HfPtS₃Te [P3m1] (+4.5% uniaxial deformation along [0001]) was studied in DFT-LDA, where its volume equals 22.0 Å³/atom.
W₈SiC₃ [R3̄m] was studied in rMS-RPBEl, where its volume equals 13.3 Å³/atom.
Within PET-OMat-S (machine-learned potential), MnV₅B₈ [C2] is found to have a volume of 8.4 Å³/atom.
TaIrCoZn [F4̄3m] was studied in PET-OMat-S (machine-learned potential), where its volume equals 14.3 Å³/atom.
Cd₂Mg₂Se₃Te [P3m1] was studied in r²SCAN, where its volume equals 29.1 Å³/atom.
VCu₇ [Fm3̄m] was studied in GGA-PBEsol, where its volume equals 11.8 Å³/atom.
Sc₂PtCu₂ [I4/mmm] (-2.4% uniaxial deformation along [110]) was studied in PET-OMat-S (machine-learned potential), where its volume equals 16.2 Å³/atom.
In experiments on NaCl (Fm-3m), the volume is 21.99 Å³/atom (293 K, diffraction). rock-salt NaCl [Fm-3m] was studied in DFT-LDA, where its volume equals 20.4 Å³/atom.